| formula | space group | system | method | remark | result | lab value |
|---|---|---|---|---|---|---|
| RuCuAl6 | Fm-3m | - | DFT (r2SCAN) | - | incompressibility 134 GPa | - |
| elemental rhodium | P6_3/mmc | biaxially strained by -2% in the (0001) plane | DFT (PBEsol) | - | bulk resistivity at room temperature 6.2 μΩ-cm | unstrained Rh (Fm-3m): resistivity = 4.7 μΩ cm (293 K, pure, annealed) |
| LiSeSbS | Pm | shear strain of +1.5% between the [001] and [010] directions | PET-OMat-S (machine-learned potential) | - | E(ε) − E(0) 0.193 meV/atom; shear stress 0.160 GPa | - |
| TlHgFCl2 | P2_1/m | - | HSE06+BSE | - | EB of the lowest-lying direct exciton 0.964 eV; n at 589 nm including e–h interaction 2.270 | - |
| Tl3VSe4 | I-43m | +4.5% biaxial strain in the (111) plane, other dimensions held | hybrid DFT (HSE06) | - | calculated lowest direct bandgap 2.409 eV | - |
| Ta3VRh4 | I4/mmm | - | DFT (PBEsol) | without LO-TO splitting | highest phonon wavenumber at q = 0 (without LO–TO splitting) 236 cm^-1 | - |
| In2AlSb3 | Cm | - | DFT (PBEsol) | - | incompressibility 58 GPa | - |
| Ti2AlSn | I-4m2 | - | DFT (PBEsol) | - | orientationally averaged ρλ figure of merit 14.52 10⁻¹⁶ Ω m²; bulk resistivity × MFP, basal plane 13.49 10⁻¹⁶ Ω m²; ρ0λ along c 17.12 10⁻¹⁶ Ω m²; νH 0.253; longitudinal wave velocity of the polycrystalline aggregate 6.049 km s⁻¹; polycrystalline shear wave velocity 3.480 km s⁻¹ | - |
| Cs2NaRhI4Br2 | C2/m | - | MACE-MPA-0+D3(BJ) (machine-learned potential) | - | formation enthalpy -1.35 eV atom⁻¹ | - |
| Al3InS6 | Cm | +3% biaxial strain in the (001) plane | DFT (PBEsol) | - | atomic volume 26.3 Å³/atom | - |
| niobium(IV) oxide | P6_3/mmc | - | r2SCAN+D3(BJ) | - | volumetric mass density 5.628 g cm⁻³; nearest-neighbor distance averaged over all atoms 2.068 angstrom; unit-cell parameter a 3.004 angstrom; lattice constant c 18.86 angstrom; ⟨d⟩ from the O site to its 3 NNs 2.068 angstrom | NbO2 (I41/a): density = 5.9 g/cm³ (X-ray) |
| Pd2Ni4Zn5Cd | I4/mmm | - | rev-vdW-DF2 | - | density of electronic states g(E) within roughly 0.4 eV on either side of the Fermi level 0.376 states/eV per atom | - |
| Zr2Si2TeSe | P4mm | - | r2SCAN-L | - | calculated band gap Eg 0.00 eV | - |
| NaPbIrH6 | P3m1 | - | PBEsol+SOC | - | electron effective mass 0.76 m_0 | - |
| fluorite-type nickel disilicide | - | biaxially strained by -2.25% in the (110) plane | vdW-DF3-opt2 | - | atomic volume 13.0 Å³/atom | unstrained NiSi2 (Fm-3m): volume = 13.17 Å³/atom (diffraction) |
| CrC2 | P6422 | - | DFT (PBEsol) | - | calculated band gap Eg 0.00 eV | - |
| Ta3Ga2 | P4/mbm | - | PET-OMAD-S (machine-learned potential) | - | atomic volume 16.2 Å³/atom | - |
| Rh2PtIn | P4/mmm | - | r2SCAN+SOC | - | atomic volume 15.4 Å³/atom | - |
| SrMgIn2 | Fm-3m | - | optPBE-vdW | without LO-TO splitting | highest phonon wavenumber at q = 0 (without LO–TO splitting) 133 cm^-1 | - |
| Sn3PtS6Se2 | P3m1 | -2.4% uniaxial deformation along [11-20] | HSE06+D3(BJ) | - | calculated band gap Eg 0.96 eV | - |
| EuSb2O4I | P4/mmm | - | DFT (PBEsol) | - | atomic volume 17.2 Å³/atom | - |
| Sr3Ti2SnO9 | P-3m1 | - | DFT (r2SCAN) | - | atomic volume 12.4 Å³/atom | - |
| LaSrSb2As2 | Amm2 | - | TM | doubtful: it includes the strain energy of another functional's geometry | formation enthalpy -0.95 eV atom⁻¹ | - |
| ordered InAs0.5Sb0.5 | C2/m | - | DFT (r2SCAN) | - | atomic volume 25.5 Å³/atom | - |
| TiW2N3 | R32 | - | HSE03+SOC | - | calculated band gap Eg 0.00 eV | - |
| Ta2GaB | Cm | - | PET-OMat-S (machine-learned potential) | - | atomic volume 15.2 Å³/atom | - |
| AsSCl | P2_1/m | - | rVV10 | - | lowest ω_opt(Γ) (< 0 if imaginary) 31.85 cm^-1 | - |
| ZrTaCoSi2 | F222 | - | MGGAC | - | calculated band gap Eg 0.00 eV | - |
| Y2ScRh3 | P4/mmm | - | DFT (PBEsol) | - | atomic volume 18.3 Å³/atom | - |
| ordered InSe0.25S0.75 | Cm | biaxially strained by +1% in the (100) plane | r2SCAN+D3(BJ) | - | distance from sulfur to the furthest atom in its first coordination sphere 2.542 angstrom; out-of-plane strain ε⊥ for the (100) orientation -0.760 % | - |
| RhPd | I4_1/amd | - | DFT (PBEsol) | - | density of electronic states g(E) within roughly 0.2 eV on either side of the Fermi level 1.694 states/eV per atom; mean magnitude of the group velocity on the Fermi surface 3.056 10⁵ m/s | - |
| SrCd2As2 | R-3m | - | DFT (PBEsol) | - | density of electronic states g(E) within roughly 0.2 eV on either side of the Fermi level 0.062 states/eV per atom | - |